## LuGe7Te2 (P-3m1)
r2SCAN meta-GGA results
formation energy: -0.34 eV/atom

## zinc tin diphosphide (Cm)
r2SCAN meta-GGA results
formation energy: -0.25 eV/atom
experiment: ZnSnP2 (I-42d): formation enthalpy = -86.6 kJ/mol

## La2Pd2Al (Immm)
r2SCAN meta-GGA results
bulk modulus: 82 GPa

## Pd5AuPb2 (P4/mmm)
r2SCAN meta-GGA results
volume: 17.3 Å³/atom

## HfFeSn (F-43m)
r2SCAN meta-GGA results
density: 9.77 g/cm³
energy above competing phases: 129 meV/atom
cohesive energy: 4.91 eV/atom
states at Fermi level: 0.38 per eV per atom

## CaFeMoSb2(PO4)6 (R3)
r²SCAN+U results
remark: the magnetic order is undecided
largest atomic moment: 4.07 μB
magnetisation: 0.05 T
lead of parallel spins over the best other order: -1.7 meV per magnetic atom

## La2Zn2O5 (Pnma)
r2SCAN meta-GGA results
volume: 13.9 Å³/atom

## boron antimonide (F-43m)
r2SCAN meta-GGA results
volume: 18.1 Å³/atom

## magnesium tellurite molybdate (P21212)
r²SCAN+rVV10 results
hole self-trapping energy: 0.55 eV
depth of the self-trapped hole's level: 1.45 eV

## Rb5AuSe2 (I4/mcm)
r²SCAN+rVV10 results
formation energy: -1.00 eV/atom

## Ti4Sb2S11 (P-1)
r²SCAN+rVV10 results
formation energy: -1.11 eV/atom

## Mg2Ir5ZnB2 (P4/mbm), (100) surface
r2SCAN meta-GGA results
surface energy: 2.22 J/m2

## PtAlO4 (Cmmm)
r2SCAN meta-GGA results
bulk modulus: 238 GPa

## RbScAl4CSe6 (F-43m)
r²SCAN+rVV10 results
density: 4.04 g/cm³
cohesive energy: 4.55 eV/atom

## La5Al3Ti3O18 (P-1)
r2SCAN meta-GGA results
volume: 11.7 Å³/atom

## Al12O17 (P63/mmc)
r2SCAN meta-GGA results
volume: 10.7 Å³/atom

## Hf12Al4C7 (P-3m1)
r2SCAN meta-GGA results
computed band gap: 0.00 eV

## NaLuSc2In2Se6 (Cmcm)
HSE06 hybrid DFT results
computed least direct gap: 1.42 eV
computed band gap with spin-orbit coupling: 1.12 eV

## Ti4Fe5Sb4 (P-43m)
r2SCAN meta-GGA results
remark: the magnetic order is undecided
magnetic moment: 0.40 μB/atom

## AgMg2GaTe4 (I-42m)
r²SCAN+rVV10 results
bulk modulus: 43 GPa

## Pd5Cd (C2/m)
r2SCAN meta-GGA results
formation energy: -0.18 eV/atom

## Ba18Y11BiMo6O54 (P-1)
r2SCAN meta-GGA results
formation energy: -3.10 eV/atom

## Al2Ge3O9 (P-1), carriers: electrons
HSE06 hybrid DFT results
electron mass in HSE06, in the lightest direction: 0.31 mₑ
electron mass in HSE06, in the heaviest direction: 0.40 mₑ
assured density-of-states mass of the electrons in HSE06: 0.35 mₑ
complexity factor of the electrons in HSE06: 1
assured complexity factor of the electrons in HSE06: 1
least vertical distance from the electrons' band to the next, near its edge, in HSE06: 2.58 eV

## LaPtGa2 (Cmcm)
r2SCAN meta-GGA results
density: 9.52 g/cm³
energy above competing phases: 56 meV/atom
cohesive energy: 4.78 eV/atom
states at Fermi level: 0.38 per eV per atom

## strontium monoxide (P21/c)
r2SCAN meta-GGA results
magnetic moment: 0.00 μB/atom

## KTh2Sb3 (P-3m1)
r²SCAN+rVV10 results
computed band gap: 0.59 eV

## lanthanum scandium oxide (R3c), (02-21) surface
r2SCAN meta-GGA results
surface energy: 1.43 J/m2

## La6Ti4TcSb6SiO36 (P3)
r2SCAN meta-GGA results
remark: the magnetic order is undecided
largest atomic moment: 1.72 μB
magnetisation: 0.05 T
lead of parallel spins over the best other order: 0.0 meV per magnetic atom

## Zn3Be4O7 (P21), F on O's site
a hydrogen-like model (on r²SCAN's band mass) results
remark: a hydrogen-like estimate
dopant donor level below the conduction-band bottom, by HSE06: 0.08 eV
defect's deepest level by HSE06, from the nearer band edge: 0.08 eV

## Pd3Cu3Zn2Al4 (P-3m1), (11-20) surface, slab: large
BEEF-vdW, on RPBE's structures results
adsorption energy of H by BEEF-vdW: 0.13 eV
adsorption energy of CO by BEEF-vdW: -0.45 eV
adsorption energy of H less that of CO by BEEF-vdW: 0.58 eV

## KBaPdTaO6 (F-43m)
r²SCAN+rVV10 results
density: 7.35 g/cm³
energy above competing phases: 58 meV/atom
cohesive energy: 5.60 eV/atom

## chalcopyrite cadmium tin diphosphide
HSE06 hybrid DFT results
computed least direct gap: 1.14 eV
computed band gap with spin-orbit coupling: 1.13 eV
experiment: band gap = 1.17 eV, band gap = 1.17 eV (chalcopyrite, 298 K, direct)